Benchmark for C5H3ClCuN2O2 (Pbcm)

Volume
- calculated, r2SCAN+rVV10: 11.3 Å³/atom
- expt.: 11.73 Å³/atom (298 K, diffraction)